First-principles data

[DFT-r2SCAN] Ta₉Ir in C2/m, No. 12, +2% uniaxial strain along [010]: lattice constant a = 13.79 Å, lattice constant b = 4.743 Å, lattice constant c = 5.618 Å, density = 17.11 g/cm³, mean distance to the nearest neighbour = 2.787 Å, shortest distance from Ta to its first shell of neighbours = 2.775 Å
[DFT-r2SCAN] U₂Pt₂Sn in P4/mbm, No. 127 (remark: doubtful): volume = 23 Å³/atom
[DFT-HSE06] ordered Mg₀.₂₅Cd₀.₂₅Hg₀.₅Te in P3m1, No. 156: calculated band gap = 0.8 eV
[r2SCAN+D3(BJ)] CuSn2O3 in P4mm, +1.5% uniaxial strain along [110]: volume = 16 Å³/atom
[PET-MAD-S 1.6 (machine-learned potential)] Ga₂AlN₂As in P3m1, No. 156: formation energy = -0.5 eV/atom
[r2SCAN+rVV10] HfNbO₄ in I4̄m2, No. 119: calculated band gap = 0.0 eV
[r2SCAN+rVV10] CaLa3Ni2Si2 in P1: density of states within about 0.4 eV of the Fermi level = 0.674 states/eV per atom
[DFT-PBEsol] Co₅Ni₂Si₂Ge₂ in P3m1, No. 156, -1% uniaxial strain along [11-20]: density of states within about 0.4 eV of the Fermi level = 0.919 states/eV per atom, spin polarisation near the Fermi level = -4.28 %, largest spin moment on one atom = 0.125 μB, energy relative to the unstrained cell = 0.607 meV/atom, uniaxial stress, positive in tension = -1.600 GPa
[DFT-HSE06] platinum(II) sulfide in P4₂/m, No. 84, +1% biaxial strain in the (100) plane: volume = 17 Å³/atom [measured: unstrained PtS (P42/mmc): volume 18.36 Å³/atom (diffraction)]
[DFT (LDA)] tantalum phosphide in I4₁md, No. 109, +1.5% biaxial strain in the (100) plane: reflectance at 589 nm = 47.41 %, refractive index at 589 nm = 4.104, extinction coefficient at 589 nm = 2.272, refractive index at 193 nm = 2.405, extinction coefficient at 193 nm = 2.515
[rVV10] carbon disulfide in Pnma, No. 62, at 1.5 GPa (remark: without LO-TO splitting): highest zone-center phonon = 1503 cm-1 [measured: CS2 (Cmce) at ambient pressure: highest zone-centre phonon 1530 cm⁻¹ (ATR infrared)]
[DFT-r2SCAN] tungsten dinitride in R3̄m, No. 166: bulk modulus = 340 GPa